DFT (PBEsol) predicts that ordered Ta$_{0.5}$Nb$_{0.5}$O$_{2}$ (space group Pmmm) (-1.2% uniaxial deformation along [010]) has a mean atomic volume of 11.6 Å3/atom.
PBE+SOC predicts that cubic PbTiO$_{3}$ has a mean atomic volume of 12.4 Å3/atom. In experiments on PbTiO3 (P4mm), the volume is 12.67 Å³/atom (158 K, diffraction).
rigid-ion Morse (force field) predicts that orthorhombic perovskite BaTiO$_{3}$ (+2.4% (100) biaxial strain) (remark: doubtful) has a mean atomic volume of 13.1 Å3/atom. Experiment gives unstrained BaTiO3 (Amm2) a volume of 12.85 Å³/atom (diffraction).
LAK gives Ge$_{5}$Sn (space group Imm2) a mean atomic volume of 26.3 Å3/atom.